InZr3 in Pm-3n
functional: PBEsol
B0: 106 GPa

Ca3NAs in P63/mmc
functional: PBEsol
calculated minimum direct energy gap: 0.529 eV

Ag2RbFrTe2 in P-3m1
functional: r²SCAN
remark: without LO-TO splitting
highest-frequency Γ mode without LO–TO splitting: 128 cm-1

ZnTe in F-43m
functional: r²SCAN
average volume per atom: 29 Å^3/atom
measured: volume 28.22 Å³/atom (diffraction)

PtNi4 in I4/m
functional: PBEsol+SOC
net magnetization: 0.6 μ_B/atom

CoInF6 in R-3
functional: PBEsol
elastic stiffness coefficient c13: 22.96 GPa
elastic stiffness coefficient c33: 80.87 GPa
elastic stiffness coefficient c44: 41.90 GPa
maximum atom-resolved spin moment: 3.087 μB
νH: 0.097
longitudinal sound speed in the polycrystalline material: 3.637 km/s

Nb2ReS2Se4 in P3m1
functional: LDA
net magnetization: 0.0 μ_B/atom

RbLi2Sb in R-3m
functional: MACE-MPA-0+D3(BJ) (machine-learned potential)
B0: 23 GPa

LaHfNi2 in Amm2
functional: MACE-MPA-0 (machine-learned potential)
remark: without LO-TO splitting
highest-frequency Γ mode without LO–TO splitting: 166 cm-1

PtLiAgSb in F-43m, on the lattice of PtPdAgSb
functional: HSE06
near-Fermi-level density of states (DOS, window half-width ≈ 0.2 eV): 0.241 states/eV per atom
average Fermi velocity: 10.24 10⁵ m/s

GaTiSc2 in P4/mmm
functional: HSEsol
ΘD (elastic): 428.0 K

AlIn3P3Sb in Pmm2, biaxial ε∥ = +1%, (100) plane
functional: PBEsol
average volume per atom: 26 Å^3/atom